Computed values

crystal  symmetry  observed  functional  mean atomic volume [Å³/atom]
Bi2BaO4  P1, triclinic  -  DFT-r2SCAN  18.6
ZnAgTlSiS4  I-4, tetragonal  -  r2SCAN+rVV10  21.7
Na3KB16P20  P-4m2, tetragonal  -  DFT-r2SCAN  13.8
V4TiMnO14  R-3, rhombohedral  -  r2SCAN+U  14.5
Sc8YCa3O16  Pm, monoclinic  -  DFT-r2SCAN  11.7
Cd12As7Te2  C2/m, monoclinic  -  DFT-r2SCAN  27.8
CuInSe2  C2/c  CuInSe2 (I-42d): volume = 24.24 Å³/atom (diffraction)  r2SCAN+rVV10  24.8
Na2Li4VSbS8  P-42m  -  r2SCAN+rVV10  21.6
CdMgS2  P4/mmm, tetragonal  -  r2SCAN+rVV10  18.9
EuBaO2  R-3m, rhombohedral  -  DFT-r2SCAN  18.3
Ge2OS  R-3, rhombohedral  -  DFT-HSE06  23.8
Sn2PtCa  Immm, orthorhombic  -  DFT-r2SCAN  24.2
YSr2N2  R-3m, rhombohedral  -  r2SCAN+rVV10  22.2
OsCoGe2  P2_1, monoclinic  -  DFT-r2SCAN  13.6
Hg2V6Ta3B16  Immm, orthorhombic  -  DFT-r2SCAN  9.5
Nb3Si2Se6F6  P321  -  optB86b-vdW  20.6